Q: What does LDA give for NbZn2Ga (No. 123) (uniaxial [100] strain of -1.5%)?
A: The calculated VBM–CBM gap is 0.00 eV.

Task: estimate the HISS result for D019 Sc3In.
Answer: electronic density of states near the Fermi level (within about 0.2 eV) 1.115 states/eV per atom

As measured, unstrained ZrO2 (monoclinic, P21/c) has a smallest direct gap of 5.3 eV (electron energy loss spectroscopy).
Q: What does ωB97X give for polar orthorhombic zirconia ([001], [010] shear strain component = +2.4%)?
A: The calculated minimum direct band gap is 10.89 eV.

Task: estimate the r²SCAN result for PbSnSeS (No. 25) (under biaxial strain of +1% in the (100) plane) (remark: without LO-TO splitting).
Answer: highest-frequency Γ mode without LO–TO splitting 208 cm^-1